Calculated properties

According to HSE, the (11-20) surface plane of HgSbAs in R3m, #160 (7.8 Å thick film) has a calculated minimum direct band gap of 1.292 eV. At the GGA-PBEsol level, the (100) surface plane of Na₂RbSbO₄ in I-42m, #121 (14.9 Å thick film) shows a calculated minimum direct band gap of 2.340 eV. At the HSE level, the (100) surface plane of AlIn₂N₃ in I-4m2, #119 (6.7 Å thick film) shows a calculated minimum direct band gap of 1.598 eV. At the GGA-PBEsol level, the (010) surface of MgLu2TiO6 in P21/c (5.5 Å film) shows a calculated minimum direct band gap of 3.296 eV. According to DFT-LDA, the (100) surface plane of GaIn₄As₅ in I-4, #82 (14.2 Å thick film) has a calculated minimum direct band gap of 0.765 eV. Experimentally, In0.8Ga0.2As (alloy, zinc blende, F-43m) has a band gap of 0.55 eV (film, 77 K, photoluminescence). According to HISS+SOC, Zn₂Cd₂Se₃Te in R3m, #160 has a calculated minimum direct band gap of 1.355 eV. At the r²SCAN level, a (010) film of ZnBaP (slab thickness of about 12 Å, indexed in the ordered cell, Zn atoms nearest the surface replaced with Hg) shows a calculated minimum direct band gap of 0.532 eV. At the r2SCAN+D3(BJ)+SOC level, Hg₃Cd₂S₂Te₃ in R3m, #160 (remark: doubtful: the gap is so narrow that the bands may be crossed or inverted) shows a calculated minimum direct band gap of 0.128 eV. At the r2SCAN+D4 level, InSiO₃ in P-31m, #162 shows a calculated minimum direct band gap of 3.635 eV. According to HISS+SOC, the (100) surface of CdHg2STe2 in Imm2 (6.7 Å film) has a calculated minimum direct band gap of 1.450 eV. At the r2SCAN+rVV10 level, a sheet of arsenic(III) oxide (As₂O₃) in C2, #5 (2 layers thick) shows a calculated minimum direct band gap of 4.497 eV. Measurements on bulk As2O3 (monoclinic, P21/c) find a band gap of 4.0 eV. At the HSE level, the (11-20) surface of CaCdPH in P63mc (8.4 Å film) shows a calculated minimum direct band gap of 2.403 eV.